DFT results

- zinc-blende gallium(III) phosphide, -0.5% (001) biaxial strain: PBEsol longitudinal wave speed c_L in a polycrystal 6.153 km/s, aggregate shear-wave velocity V_S 3.567 km/s, θ_D from elastic constants 434.4 K; vs lab value: unstrained GaP (F-43m): longitudinal speed of sound = 6.32 km/s (298 K), transverse speed of sound = 3.75 km/s; unstrained GaP (zincblende, F-43m): Debye temperature = 456 K
- VZn3 [Pm-3m]: PET-OMAD-S (machine-learned potential) longitudinal wave speed c_L in a polycrystal 5.379 km/s, aggregate shear-wave velocity V_S 2.978 km/s, θ_D from elastic constants 417.1 K
- B20 PtAl [P213], at 2.5 GPa: PET-OMAD-S (machine-learned potential) longitudinal wave speed c_L in a polycrystal 4.775 km/s, aggregate shear-wave velocity V_S 2.404 km/s, θ_D from elastic constants 331.3 K
- half-Heusler lithium zinc phosphide: PET-OMAD-S (machine-learned potential) longitudinal wave speed c_L in a polycrystal 6.106 km/s, aggregate shear-wave velocity V_S 3.792 km/s, θ_D from elastic constants 502.4 K
- MgBNi3 [Pm-3m]: PET-OMAD-S (machine-learned potential) longitudinal wave speed c_L in a polycrystal 6.158 km/s, aggregate shear-wave velocity V_S 3.137 km/s, θ_D from elastic constants 468.5 K
- zinc-blende ZnSe [F-43m], +1% biaxial strain in the (110) plane: PBEsol longitudinal wave speed c_L in a polycrystal 4.349 km/s, aggregate shear-wave velocity V_S 2.324 km/s, θ_D from elastic constants 273.4 K; vs lab value: unstrained ZnSe (F-43m): longitudinal speed of sound = 4.27 km/s (298 K), transverse speed of sound = 2.46 km/s, Debye temperature = 276 K
- NaCl-type tin monoselenide: LDA longitudinal wave speed c_L in a polycrystal 4.067 km/s, aggregate shear-wave velocity V_S 2.318 km/s, θ_D from elastic constants 260.4 K; vs lab value: SnSe (Pnma): longitudinal speed of sound = 2730 m/s, or 2.73 km/s (ultrasonic pulse echo), transverse speed of sound = 1250 m/s (ultrasonic pulse echo); SnSe (orthorhombic Pnma): Debye temperature = 206 K (single crystal, calorimetric, heat capacity)
- Sr3PbF8 [Pm-3m]: PBEsol longitudinal wave speed c_L in a polycrystal 4.690 km/s, aggregate shear-wave velocity V_S 2.438 km/s, θ_D from elastic constants 320.7 K
- A15 V3Au [Pm-3n]: PET-OMAD-S (machine-learned potential) longitudinal wave speed c_L in a polycrystal 5.249 km/s, aggregate shear-wave velocity V_S 2.583 km/s, θ_D from elastic constants 359.4 K
- bcc tantalum metal: PET-OMAD-S (machine-learned potential) longitudinal wave speed c_L in a polycrystal 3.528 km/s, aggregate shear-wave velocity V_S 1.230 km/s, θ_D from elastic constants 159.9 K; vs lab value: longitudinal speed of sound = 4.16 km/s, transverse speed of sound = 2.039 km/s (300 K, Hill average of single-crystal elastic constants), Debye temperature = 230 K (bcc, calorimetric)
- zinc-blende copper iodide: PBE longitudinal wave speed c_L in a polycrystal 3.223 km/s, aggregate shear-wave velocity V_S 1.611 km/s, θ_D from elastic constants 176.1 K; vs lab value: longitudinal speed of sound = 2.797 km/s (zincblende, single crystal, 300 K, Hill average of single-crystal constants, ultrasonic pulse), Debye temperature = 181 K (zincblende)
- ScTi3N4 [Pm-3m]: PBEsol longitudinal wave speed c_L in a polycrystal 10.13 km/s, aggregate shear-wave velocity V_S 6.118 km/s, θ_D from elastic constants 943.8 K